With WC, we obtain for the neutral Si vacancy (site 5 of 5) in SiC (Cm) (Si-rich limit, 30-atom supercell) (remark: doubtful: it includes the strain energy of another functional's geometry) a formation enthalpy of 2.10 eV.
Calculations on HfSnO₄ (I4₁/a) with GGA-PBE yield a frequency of the highest optical mode at Γ in the computed cell of 694.5 1/cm.
Calculations on Pd₃In (111) (Pm3̄m) (6.8 Å thick film) with r²SCAN yield a workfunction of 4.70 eV.
With PBE+D3(BJ), we obtain for a two-dimensional crystal of Zr₃TaTe₈ (P2/m) (thickness of 2 layers) a workfunction of 4.71 eV.
With HSE06@PBE, we obtain for the (110) surface of ZnTe (F-43m) (6.4 Å film) a computed min. direct gap of 2.687 eV. As measured, bulk ZnTe (F-43m) has a band gap of 2.2 eV (approximate).
With r2SCAN+D3(BJ), we obtain for a sheet of NaTiWO4 (P3m1) (1 layer) an energy of cleavage of 0.66 J m⁻².
With LDA, we obtain for Y₂O₃ (0001) (R3̄c) (14.9 Å thick film) (remark: doubtful: it includes the strain energy of another functional's geometry) a surface energy of 1.72 J m⁻². Experimentally, Y2O3 (cubic, Ia-3) has a mean surface energy of 1.66 J/m² (surface enthalpy).
Calculations on a neutral Co-on-Ta antisite in TaCoSb (F-43m) (24-atom cell) with GGA-PBE yield an average outward breathing displacement of the defect's nearest neighbours of 0.144 Å and a maximum atomic displacement in the host lattice of 0.144 Å.
With vdW-DF-C09, we obtain for a two-dimensional crystal of NbSTe (R3m) (thickness of 2 layers) an energy of cleavage of 0.54 J m⁻².
Calculations on Cd substituting for Al in LuAl₃ (P6₃/mmc) (sublattice concentration 1/18) with r²SCAN yield an average DOS within approximately ±0.4 eV of the Fermi level of 0.341 states/eV per atom.
With GGA-PBEsol, we obtain for Rb₂Hg₇ (P3̄m1) an a-axis length of 6.829 Å, a c-axis lattice parameter of 6.487 Å, a volumetric mass density of 9.983 g/cm³, a mean nearest-neighbour (NN) spacing of 3.144 Å and a mean interatomic distance between rubidium and its 18 nearest neighbouring atoms of 3.858 Å. Measurements on it find a = 6.843, c = 6.577 Å (Rietveld refinement of powder diffraction data).
Calculations on beta-LiAsSe₂ (010) (8.1 Å thick film) with r2SCAN+D3(BJ) yield an electron affinity (EA) of 4.62 eV.